Simulation summary

Mn2Pt2GaBi (space group R3m, No. 160), FM ordering; DFT (PBEsol); DOS within ~0.4 eV of EF: 0.601 states/eV per atom; electron spin polarization in an energy window around EF: -12.10 %; max. atomic spin moment ms: 3.851 Bohr magnetons
WGeSi (space group Amm2, No. 38), +2% [010] uniaxial strain; r2SCAN meta-GGA (remark: doubtful); DOS within ~0.4 eV of EF: 0.142 states/eV per atom
MnCoNi2 (space group Pmmm), -1% uniaxial strain along [100]; DFT (PBEsol); DOS within ~0.4 eV of EF: 1.284 states/eV per atom; max. atomic spin moment ms: 2.810 Bohr magnetons; E_strained − E_unstrained: 1.041 meV per atom; uniaxial stress (tension positive): -2.967 GPa
ordered Sr0.25Ca0.75Si2 (space group C222, No. 21), -1.2% [010] uniaxial strain; DFT (PBEsol); DOS within ~0.4 eV of EF: 0.279 states/eV per atom; E_strained − E_unstrained: 1.376 meV per atom; uniaxial stress (tension positive): -1.736 GPa
HfTaTiVSi8 (space group Cm, No. 8), +2% [010] uniaxial strain; DFT (PBEsol); DOS within ~0.4 eV of EF: 0.468 states/eV per atom; E_strained − E_unstrained: 3.475 meV per atom; uniaxial stress (tension positive): 3.752 GPa
TaSn (space group P-6m2); r2SCAN meta-GGA; DOS within ~0.4 eV of EF: 1.141 states/eV per atom
Ti3Cu2Al (space group Pmmn, No. 59), +2.4% [010] uniaxial strain; r2SCAN meta-GGA; DOS within ~0.4 eV of EF: 0.519 states/eV per atom
ZrMn6Al3As3 (space group P-6m2, No. 187), (0001) plane strained biaxially by +1.5%; SCAN; DOS within ~0.4 eV of EF: 0.391 states/eV per atom; electron spin polarization in an energy window around EF: -19.81 %; max. atomic spin moment ms: 2.463 Bohr magnetons
Ta3VW2N6 (space group Pmm2, No. 25), (001) plane strained biaxially by +3%; DFT (PBEsol); DOS within ~0.4 eV of EF: 0.360 states/eV per atom; E_strained − E_unstrained: 43.80 meV per atom; average of the two in-plane principal stresses (tension taken as positive): 21.96 GPa
ordered Ni2Si0.25Ge0.75 (space group P-6m2, No. 187); LAK; DOS within ~0.4 eV of EF: 0.534 states/eV per atom
MoNiSiGe (space group Pmm2, No. 25); DFT (PBE); DOS within ~0.4 eV of EF: 0.549 states/eV per atom
Co2RhNiP2 (space group P-62m, No. 189), +1% [0001] uniaxial strain; DFT (PBE) (remark: doubtful); DOS within ~0.4 eV of EF: 0.795 states/eV per atom; electron spin polarization in an energy window around EF: -48.25 %
B6N5Sb (space group Amm2, No. 38); PBE+D3(BJ); DOS within ~0.4 eV of EF: 0.129 states/eV per atom
HfTi3Si8 (space group C222), +2% biaxial strain in the (001) plane, other dimensions held; WC; DOS within ~0.4 eV of EF: 0.356 states/eV per atom
Hf3NbSe8 (space group Pm-3m, No. 221), external pressure of 4.5 GPa; LAK; DOS within ~0.4 eV of EF: 0.514 states/eV per atom
Au2CuIn3 (space group P-3m1, No. 164); DFT (PBE); DOS within ~0.4 eV of EF: 0.416 states/eV per atom
HfZrAs4 (space group Pmn21), +3% biaxial strain in the (100) plane, other dimensions held; revPBE; DOS within ~0.4 eV of EF: 0.176 states/eV per atom; E_strained − E_unstrained: 26.01 meV per atom; average of the two in-plane principal stresses (tension taken as positive): 6.508 GPa
PtCo (space group R-3m), on the lattice of RuCo; DFT (PBE); DOS within ~0.4 eV of EF: 1.359 states/eV per atom; max. atomic spin moment ms: 1.791 Bohr magnetons; vs experiment: PtCo (P4/mmm): ordered moment 1.7 μB (for Co, on a powder)
Nb7Co6 (space group R-3m, No. 166), (0001) plane strained biaxially by +1.5%; r2SCAN meta-GGA; DOS within ~0.4 eV of EF: 1.029 states/eV per atom
PbGeCSi (space group P3m1); DFT-LDA; DOS within ~0.4 eV of EF: 0.207 states/eV per atom
WReS4 (space group P21/m, No. 11), external pressure of 3 GPa; rev-vdW-DF2; DOS within ~0.4 eV of EF: 0.334 states/eV per atom
LiInIr4O8 (space group F-43m, No. 216); DFT (PBE); DOS within ~0.4 eV of EF: 0.317 states/eV per atom
Cs2LiOs2O6 (space group R-3, No. 148); DFT (PBE); DOS within ~0.4 eV of EF: 0.661 states/eV per atom; electron spin polarization in an energy window around EF: 5.24 %; max. atomic spin moment ms: 0.129 Bohr magnetons
Y3Pd4 (space group R-3, No. 148), external pressure of 2 GPa; DFT (PBE); DOS within ~0.4 eV of EF: 0.519 states/eV per atom
PdNi6CuIn4 (space group Pmm2); PW91; DOS within ~0.4 eV of EF: 0.724 states/eV per atom
AuCuAl4 (space group Cccm), +2.4% uniaxial strain along [100]; DFT (PBEsol); DOS within ~0.4 eV of EF: 0.358 states/eV per atom; E_strained − E_unstrained: 2.751 meV per atom; uniaxial stress (tension positive): 2.043 GPa
Ti3MoS2Se6 (space group P3m1); rSCAN; DOS within ~0.4 eV of EF: 0.208 states/eV per atom
WNbS4 (space group C2/m), at 3 GPa; PBE+D3(BJ); DOS within ~0.4 eV of EF: 0.424 states/eV per atom
Ti4Nb2CN5 (space group P-3m1); r2SCAN meta-GGA; DOS within ~0.4 eV of EF: 0.339 states/eV per atom
niobium(IV) oxide (NbO2) (space group C2/m, No. 12), ε_biax = +2.25% in the (001) plane, all other strains zero; DFT (PBE) (remark: doubtful: the average over energy may be far from the value at the Fermi level itself, and can even change the other way); DOS within ~0.4 eV of EF: 0.318 states/eV per atom
CoPdNi2Si8 (space group Cm, No. 8), (001) plane strained biaxially by +1.6%; rev-vdW-DF2; DOS within ~0.4 eV of EF: 0.223 states/eV per atom
WAl4 (space group Cm, No. 8), -0.5% [001] uniaxial strain; r2SCAN meta-GGA; DOS within ~0.4 eV of EF: 0.258 states/eV per atom